[r2SCAN+D3(BJ)] GaYN2 (No. 164): electron band mass = 0.24 m0
[SevenNet-0 (machine-learned potential)] strontium metaniobate (No. 162), (0001) plane strained biaxially by -1.6%: energy relative to the unstrained structure = 5.202 meV/atom, avg. in-plane stress (+ = tension) = -3.458 GPa
[TASK] lithium aluminum selenide (No. 122), ε = -2.4% along [100], all other strain components zero: computed Eg^dir = 4.611 eV [measured: unstrained LiAlSe2 (Pna21): band gap = 3.6 eV (powder, optical band gap)]
[WC] TlVF8 (No. 38), ε = +2% along [001], all other strain components zero: hole effective mass (harmonic mean over directions) = 4.180 m0
[SG4] Zr4GaSiC2 (No. 187): DOS within ~0.2 eV of EF = 0.344 states/eV per atom
[r2SCAN] Sc2Cu2Ga (No. 127), ε_[110] = -1.2%, uniaxial: average strain perpendicular to the loading direction = 0.385 %
[MS1] SrIn (No. 221): mean atomic volume = 34 Å³/atom
[BLYP] Ti5Co (No. 123): DOS within ~0.2 eV of EF = 1.236 states/eV per atom
[ωB97X] BaTa2Sb2O11 (No. 8): computed electronic band gap = 9.3 eV
[SOGGA] ZnVO3 (No. 15), ferromagnetic (001) planes stacked antiferromagnetically (remark: doubtful: it includes the strain energy of another functional's geometry): total energy referenced to the ferromagnetically initialised calculation = 80.02 meV per V atom
[r2SCAN+rVV10] SnPb7Se4Te4 (No. 6), (010) plane strained biaxially by -0.8%: mean atomic volume = 31 Å³/atom
[r2SCAN] Pd3Au2Al (No. 65), (001) plane strained biaxially by -3%: maximum first-shell bond length around palladium = 3.350 Å, lattice strain Δd/d0 of the (001) planes = 4.971 %
[r2SCAN] ZnMg5Se4Te2 (P3m1): electron band mass = 0.22 m0
[SCAN+rVV10] Cu4Ag2Al9 (No. 12): computed electronic band gap = 0.0 eV
[PBEsol] ordered Hf0.5Zr1.5PbAs (No. 164), ordered, space group P-3m1, 17% unlike pairs: mean atomic volume = 22 Å³/atom
[r2SCAN] CaYSeS (R3m): DOS within ~0.2 eV of EF = 0.349 states/eV per atom, avg. Fermi velocity vF = 6.270 10⁵ m/s
[HSE06] Zn7CuO8 (No. 123), (110) plane strained biaxially by +1%: magnetization M = 0.1 μB/atom
[HSE06] MgZn3Se3Te (R3m): computed Eg^dir = 1.669 eV
[r2SCAN] ordered PbGe0.5Si0.5 (No. 160), lattice parameters set to Sn2GeSi values: computed electronic band gap = 0.0 eV
[r2SCAN] epsilon-niobium nitride (No. 194), at 6 gigapascals: (V − V0)/V0 = -1.817 %
[PET-OMat-S (machine-learned potential)] Ga2AlP3 (No. 21): bulk modulus B = 77 GPa
[PBEsol] CsCdP3O6 (No. 146): hole effective mass (harmonic mean over directions) = 1.088 m0, Voigt–Reuss–Hill shear modulus = 19.97 GPa, VRH Young's modulus = 51.35 GPa, elastic stiffness constant C11 = 52.80 GPa, elastic stiffness constant C12 = 27.17 GPa
[HSE06] ordered In0.6Ga0.4P (No. 5): computed electronic band gap = 1.8 eV
[TASK] HgMn3Se3Te (No. 156) (remark: not the ground state): magnetization M = 1.9 μB/atom